Within r2SCAN, rhombohedral Sr6MgAl6HfO18 (R-3) is found to have an E_form of -3.24 eV/atom.

orthorhombic BaPd3Sb4 (Cmcm) was studied in r2SCAN, where its E_form equals -0.56 eV/atom.

delta-TiH2 (Fm-3m) was studied in r2SCAN, where its E_form equals -0.54 eV/atom. As measured, TiH2 (Fm-3m) has a formation enthalpy of -144.4 kJ/mol, or -0.4987 eV/atom (powder, experimental value quoted from a compilation).

Within r2SCAN, tetragonal CsFe2GeAs (I4mm) is found to have an E_form of -0.14 eV/atom.

Within r2SCAN+rVV10, MgBeSb4 (F222) is found to have an E_form of -0.01 eV/atom.

Within r2SCAN, rhombohedral Mo3Re2Tc3 (R32) is found to have an E_form of 0.03 eV/atom.

rhombohedral Ti7N6 (R-3) was studied in r2SCAN, where its E_form equals -1.87 eV/atom.

orthorhombic Be2B2O5 (Cmc21) was studied in r2SCAN, where its E_form equals -2.69 eV/atom.